Task: estimate the WC result for SrAuP [I4₁md].
Answer: computed band gap 0.00 eV

Q: What does HSE06+D3(BJ) give for a two-dimensional crystal of PtNb₂S₄Se₂ [C2/m] (1L nanosheet)?
A: The computed band gap is 0.00 eV.

Task: estimate the r2SCAN result for a (010)-cut slab of MgOsO₄ (~13 Å thick ({110} of the parent tetragonal lattice), outermost O replaced by Se).
Answer: computed band gap 0.00 eV

Q: What does r2SCAN+rVV10 give for the (001) surface plane of Bi₂SSe₂ [Pnma] (slab thickness = 5.8 Å)?
A: The computed band gap is 0.93 eV.

Task: estimate the HSE06 result for the (001) surface plane of MgZrSb [I4/mmm] (slab thickness = 7.4 Å).
Answer: computed band gap 0.00 eV

Q: What does HSE06 give for the (110) surface plane of MoRh₂Zn [P4/mmm] (slab thickness = 7.9 Å)?
A: The computed band gap is 0.00 eV.

Q: What does HSE06 give for the (010) surface plane of FeCo₆Ga₃ [P2₁/m] (slab thickness = 8.0 Å)?
A: The computed band gap is 0.00 eV.

Task: estimate the HSEsol result for the (001) surface plane of Gd2S3-type yttrium sesquioxide (slab thickness = 12.8 Å).
Answer: computed band gap 3.91 eV
Experiment gives bulk Y2O3 (cubic, Ia-3) a band gap of 5.6 eV.

Q: What does HSE06 give for the (112̄0) surface plane of zinc monoselenide [R3m] (slab thickness = 6.0 Å)?
A: The computed band gap is 3.11 eV.
In the lab, bulk ZnSe (F-43m) shows a band gap of 2.6 eV (0 K).

Q: What does r2SCAN give for the (110) surface plane of EuHg [Pm3̄m] (slab thickness = 13.4 Å)?
A: The computed band gap is 0.00 eV.

Task: estimate the LDA+U result for CoSb2O3Br2 [P-1] (remark: not the ground state).
Answer: computed band gap 2.10 eV

Q: What does HISS give for the (001) surface plane of Au₆In₃Sb₂ [P2₁/c] (slab thickness = 4.9 Å)?
A: The computed band gap is 0.00 eV.

Q: What does r2SCAN give for the (100) surface of HfPtPd2 [I4/mmm] (9.9 Å film)?
A: The computed band gap is 0.00 eV.

Task: estimate the HSE06 result for the (101̄1) surface plane of Zn₂InSb₂ [P3̄m1] (slab thickness = 13.4 Å).
Answer: computed band gap 0.00 eV

Task: estimate the HSE06 result for La₅Ta₂O₁₂ [C2/m].
Answer: computed band gap 0.00 eV

Q: What does PBEsol+DMFT give for TaRu₃ [P6₃/mmc]?
A: The computed band gap is 0.00 eV.

Q: What does r2SCAN give for MnFeZnAl [Pmmm]?
A: The computed band gap is 0.00 eV.

Q: What does HISS give for β-zinc molybdenum oxide?
A: The computed band gap is 4.41 eV.
In the lab, it shows an optical gap of 3.17 eV (at an unstated temperature, by optical absorption, on a powder of microcrystals).

Task: estimate the r2SCAN result for YScAl₂N₄ [R3m].
Answer: computed band gap 0.68 eV

Task: estimate the PBEsol+DMFT result for Y₂Pd₅PtSi [Cm].
Answer: computed band gap 0.00 eV

Task: estimate the HSE06 result for a (001)-cut slab of Y₅GeTe₄ (~9 Å thick).
Answer: computed band gap 0.00 eV

Task: estimate the LDA (VWN) result for a two-dimensional crystal of PbAt₂ [R3̄m] (3L).
Answer: computed band gap 1.61 eV

Q: What does PBEsol give for VFeMnGeN [Fmmm] (remark: doubtful)?
A: The computed band gap is 0.00 eV.

Task: estimate the HSE06 result for ordered In₀.₈Ga₀.₂P [I4̄m2].
Answer: computed band gap 1.49 eV
As measured, In0.8Ga0.2P (alloy, F-43m) has a band gap of 1.54 eV (single crystal, 300 K, direct, absorption).

Q: What does B1WC give for FeRu₃Al₁₂ [Amm2]?
A: The computed band gap is 0.68 eV.

Q: What does AM05 give for the (101) surface plane of Mn₃B₂ [P4/mbm] (slab thickness = 5.1 Å)?
A: The computed band gap is 0.00 eV.

Task: estimate the HSE06 result for a (001)-cut slab of CaPtH₄ (thickness: approx. 10 Å, indexing: ordered cell).
Answer: computed band gap 2.46 eV

Q: What does HSE06+D3 give for a two-dimensional crystal of silicon(IV) selenide [P4̄m2] (2L)?
A: The computed band gap is 2.03 eV.
Measurements on bulk SiSe2 (phase not stated) find a band gap of 2.4 eV.

Task: estimate the revTPSS result for the (112̄0) surface plane of SrCaNCl [R3m] (slab thickness = 11.2 Å).
Answer: computed band gap 1.30 eV

Q: What does HISS give for the (100) surface plane of NaLi₂CrO₄ [I4̄2m] (slab thickness = 12.5 Å)?
A: The computed band gap is 2.93 eV.

Task: estimate the HISS result for MgRuGa [Amm2].
Answer: computed band gap 0.00 eV

Q: What does PBEsol give for FeIr4Rh3 [C2/m]?
A: The computed band gap is 0.00 eV.